Simulation summary

Q: What does GGA-PBEsol give for tetragonal potassium tetrafluoropalladate(II) (space group I4/mmm)?
A: The average volume per atom is 16.9 Å³ per atom.

Q: What does r²SCAN give for monoclinic calcium zirconium trioxide (space group Cm) (-1.6% (010) biaxial strain)?
A: The average volume per atom is 12.9 Å³ per atom.
Experimentally, unstrained CaZrO3 (Pm-3m) has a volume of 12.99 Å³/atom (diffraction).

Task: estimate the LDA result for RbGaCuN2 (space group P-4m2) (+1% uniaxial strain along [001]).
Answer: average volume per atom 16.5 Å³ per atom

Task: estimate the PBEsol+U result for NaGdO2 (space group I41/amd).
Answer: average volume per atom 14.1 Å³ per atom
Experiment gives NaGdO2 (I41/amd) a volume of 14.28 Å³/atom (diffraction).

Task: estimate the GGA-PBE result for rhombohedral Al3Ga2As4P (space group R3m).
Answer: average volume per atom 23.1 Å³ per atom

Q: What does rev-vdW-DF2 give for trigonal ordered Ge0.875Si0.125C (space group P3m1) (-0.8% (0001) biaxial strain)?
A: The average volume per atom is 12.7 Å³ per atom.

Task: estimate the GGA-PBEsol result for SnSi4Ge5 (space group Imm2) (-1% biaxial strain in the (001) plane).
Answer: average volume per atom 22.2 Å³ per atom

Task: estimate the GFN1-xTB (tight binding) result for trigonal MoWS3Se (space group P3m1) (-3% (0001) biaxial strain).
Answer: average volume per atom 16.8 Å³ per atom

Task: estimate the MACE-MPA-0 (machine-learned potential) result for hexagonal Nb2TaN3 (space group P-6m2) (+2% uniaxial deformation along [11-20]).
Answer: average volume per atom 11.0 Å³ per atom

Q: What does PET-OMat-S+D3(BJ) (machine-learned potential) give for trigonal PtK2C2 (space group P-3m1) (-2% (0001) biaxial strain)?
A: The average volume per atom is 22.6 Å³ per atom.

Q: What does PET-MAD-S 1.6 (machine-learned potential) give for AlTa3C2 MAX phase?
A: The average volume per atom is 13.2 Å³ per atom.
In the lab, AlTa3C2 (P63/mmc) shows a volume of 13.18 Å³/atom (293 K, diffraction).

Task: estimate the PW91 result for wurtzite Si0.5Ge0.5 (-1.5% uniaxial deformation along [1-100]).
Answer: average volume per atom 21.8 Å³ per atom

Q: What does GGA-PBEsol give for TaNbAs2 (space group Imm2) (-0.5% biaxial strain in the (001) plane)?
A: The average volume per atom is 17.0 Å³ per atom.

Q: What does PBE+D3(BJ) give for demicheleite-(Cl) (bismuth thiochloride) (+4.5% uniaxial deformation along [001])?
A: The average volume per atom is 25.6 Å³ per atom.
As measured, unstrained BiSCl (Pnma) has a volume of 25.33 Å³/atom (diffraction).

Q: What does PW91 give for trigonal ordered CdS0.5Se0.5 (space group P3m1)?
A: The average volume per atom is 27.9 Å³ per atom.

Task: estimate the SevenNet-0 (machine-learned potential) result for tetragonal ZrAl2CaO6 (space group P4/mmm).
Answer: average volume per atom 10.1 Å³ per atom